Computed values

formula  space group  case  expt.  theory  volume per atom [Å3/atom]
Au8Mg3Pd  P-4m2  -  -  SevenNet-l3i5 (machine-learned potential)  19.6
Br3Li6N  Fm-3m  under 16 GPa  Br3Li6N (Fm-3m) at ambient pressure: volume 17.59 Å³/atom (diffraction)  PBE  13.3
AuIn  R-3m  -  -  PBEsol  21.5
La2Mn2O3Se2  I4/mmm  uniaxial [100] strain of -1%  -  r²SCAN  17.9
SnSiGe2  R3m  -  -  revPBE+SOC  26.5
NbPb2Se6Sn  P4/mmm  -  -  PBE  28.8
FeO3Sc  R32  -  -  r²SCAN  10.9
MgNbSc2  Pmm2  under 8 GPa  -  PBEsol  19.0